First-principles data

According to GGA-PBEsol, C1 Si3 Sn4 (space group P3m1) (remark: without LO-TO splitting) has a highest zone-center phonon of 535 cm-1.

At the GFN1-xTB (tight binding) level, In5As4Sb (space group R3m) (remark: without LO-TO splitting) shows a highest zone-center phonon of 233 cm-1.

According to LDA, intermetallic HfAuAl (space group F-43m) (remark: without LO-TO splitting) has a highest zone-center phonon of 265 cm-1.

At the MACE-MPA-0 (machine-learned potential) level, intermetallic RhCu3Al4 (space group P4/mmm) (remark: without LO-TO splitting) shows a highest zone-center phonon of 340 cm-1.

According to r²SCAN, intermetallic SrAg2Al3 (space group P6/mmm) (remark: without LO-TO splitting) has a highest zone-center phonon of 345 cm-1.

According to MACE-MPA-0 (machine-learned potential), the lutetium copper oxide Lu3CuO6 (space group P-1) (uniaxially strained by +2% along [100]) (remark: without LO-TO splitting) has a highest zone-center phonon of 610 cm-1.

According to HSE12, intermetallic Ba2Ag3Ga (space group Pmm2) (remark: without LO-TO splitting) has a highest zone-center phonon of 158 cm-1.

According to GGA-PBEsol, Hf1 O8 Si3 (space group C2/m) (remark: without LO-TO splitting) has a highest zone-center phonon of 881 cm-1.

At the GGA-PBEsol level, the gallium tin antimonide GaSnSb (space group P-3m1) (uniaxially strained by -1.5% along [1-100]) (remark: without LO-TO splitting) shows a highest zone-center phonon of 239 cm-1.

At the r²SCAN level, Ba1 Br1 Lu1 O6 (space group P312) (P = 9 GPa) (remark: without LO-TO splitting) shows a highest zone-center phonon of 684 cm-1.

According to SevenNet-l3i5 (machine-learned potential), Zr4CN3 (space group Amm2) (remark: without LO-TO splitting) has a highest zone-center phonon of 666 cm-1.

According to r²SCAN, intermetallic Pd2PtSn (space group P4/mmm) (-4.5% biaxial strain parallel to (001)) (remark: without LO-TO splitting) has a highest zone-center phonon of 234 cm-1.

At the r²SCAN level, the lead germanide PbGe7 (space group P-4m2) (remark: without LO-TO splitting) shows a highest zone-center phonon of 273 cm-1.

According to GGA-PBEsol, Al1 Ga4 N4 P1 (space group R3m) (remark: without LO-TO splitting) has a highest zone-center phonon of 653 cm-1.

At the PET-OMat-S (machine-learned potential) level, the tantalum zinc carbide Ta2ZnC (space group R3m) (remark: without LO-TO splitting) shows a highest zone-center phonon of 675 cm-1.

At the HSE level, the titanium tantalum silicide TiTa3Si2 (space group Fmm2) (+1% biaxial strain parallel to (001)) (remark: without LO-TO splitting) shows a highest zone-center phonon of 425 cm-1.

According to PET-OMAD-S (machine-learned potential), the rubidium gold hydride Rb2AuH5 (space group I4mm) (remark: without LO-TO splitting) has a highest zone-center phonon of 2034 cm-1.

According to PET-OMat-S (machine-learned potential), CdPbSSe (space group P3m1) (on the lattice of CdHgSSe) (remark: without LO-TO splitting) has a highest zone-center phonon of 298 cm-1.

At the GGA-PBEsol level, Al2 Na2 S3 Te1 (space group C2) (remark: without LO-TO splitting) shows a highest zone-center phonon of 439 cm-1.

According to r²SCAN, indium vanadate-III (ε_biax = +1.5% in the (100) plane, all other strains zero) (remark: without LO-TO splitting) has a highest zone-center phonon of 938 cm-1. Measurements on unstrained InVO4 (Cmcm) find a highest zone-centre phonon of 918 cm⁻¹ (Raman).

According to vdW-DF2, In4AlSb5 (space group I-4m2) (remark: without LO-TO splitting) has a highest zone-center phonon of 268 cm-1.

According to r²SCAN, B1 Cl2 O3 Rb1 Zn2 (space group R32) (remark: without LO-TO splitting) has a highest zone-center phonon of 1262 cm-1.

According to SevenNet-l3i5 (machine-learned potential), the cesium sodium potassium iodide CsNaK2I4 (space group P2/m) (remark: without LO-TO splitting) has a highest zone-center phonon of 116 cm-1.

According to r²SCAN, Al3 As1 In2 Sb4 (space group R3m) (remark: without LO-TO splitting) has a highest zone-center phonon of 328 cm-1.